| Crystal | Space group | System | Method | Volume [Å³ per atom] | lab value |
|---|---|---|---|---|---|
| rhombohedral Sc4N | R-3m, no. 166 | - | DFT-r2SCAN | 19.4 | - |
| tetragonal Ni3Sn | I4/mmm, no. 139 | - | DFT-r2SCAN | 12.6 | Ni3Sn (Fm-3m): volume 13.37 Å³/atom (diffraction) |
| orthorhombic Sr2Y2O5 | Cmcm, no. 63 | - | DFT-r2SCAN | 15.5 | - |
| monoclinic Ta2CoZn | C2/m, no. 12 | no spin | DFT-r2SCAN | 14.6 | - |